Computed values

Compound & Symmetry & Theory & Volume [Å³ per atom] & measured \\
\hline
Li5SbO5 & C2/c & r2SCAN meta-GGA & 10.4 & Li5SbO5 (C2/m): volume 9.64 Å³/atom (diffraction) \\
ZnWO4 & C2/m & r2SCAN meta-GGA & 13.5 & ZnWO4 (P2/c): volume 11.03 Å³/atom (diffraction) \\
TlBaAg2Te4 & I4mm & r2SCAN+rVV10 & 30.4 & - \\
Hg2I3Br & Cm & r2SCAN+rVV10 & 37.5 & - \\
MoRu2 & C2/m & r2SCAN meta-GGA & 14.2 & - \\
Cd4Se3S & Pmn21 & r2SCAN+rVV10 & 27.5 & - \\
Zr23NbN12 & Pmm2 & r2SCAN meta-GGA & 16.0 & - \\
Sr2Pd3As3 & Immm & r2SCAN meta-GGA & 21.1 & - \\
Ba15YbHf16O48 & Cm & r2SCAN0 & 14.4 & - \\
LiCa7Zr8(BO3)16 & P1 & PBE0 & 11.4 & - \\
HgCd & R-3m & r2SCAN meta-GGA & 23.4 & - \\
CuGaSeS & I212121 & r2SCAN meta-GGA & 20.1 & - \\
VSi15N32 & R-3 & r2SCAN meta-GGA & 7.4 & - \\
Ho3AlC3 & P3m1 & r2SCAN+D4 & 18.1 & - \\
CaCo2As2 & I4/mmm & r2SCAN+rVV10 & 16.0 & - \\
SrZrO3 & Pnma & r2SCAN+rVV10 & 13.8 & volume 13.79 Å³/atom (diffraction) \\
InV2O6 & C2/m & r2SCAN meta-GGA & 11.4 & - \\
K3Os2O8 & C2/m & r2SCAN meta-GGA & 17.0 & - \\
Y3Cu3Sb4 & I-43d & r2SCAN+rVV10 & 21.6 & - \\
KPd2Hg3 & P6/mmm & r2SCAN meta-GGA & 23.7 & - \\
Zn2Fe7O12 & I41/amd & r2SCAN+U & 10.8 & - \\
V20RuSi4C7 & Cmm2 & r2SCAN meta-GGA & 11.1 & - \\
fcc Sc & - & r2SCAN meta-GGA & 25.5 & volume 23.41 Å³/atom (diffraction) \\
La3CuSiS7 & P63 & r2SCAN meta-GGA & 22.6 & - \\
Zr4Ga3Ge & Pmm2 & r2SCAN meta-GGA & 19.1 & - \\
AgRhS2 & R3m & r2SCAN+D4 & 17.9 & - \\
cubic SrSi2 & - & r2SCAN meta-GGA & 23.3 & volume 23.26 Å³/atom (diffraction) \\
anatase-type TaON & - & r2SCAN+rVV10 & 13.0 & TaON (P21/c): volume 10.66 Å³/atom (diffraction) \\
Ba3Cu4Sb4 & Immm & r2SCAN meta-GGA & 25.7 & - \\
K2NiF4-type Ba2SnO4 & - & r2SCANh & 16.3 & volume 16.17 Å³/atom (diffraction) \\
Ca3Ag3In8 & Immm & r2SCAN meta-GGA & 24.3 & - \\
KY2CuS4 & Cmcm & r2SCAN meta-GGA & 22.8 & volume 22.50 Å³/atom (diffraction) \\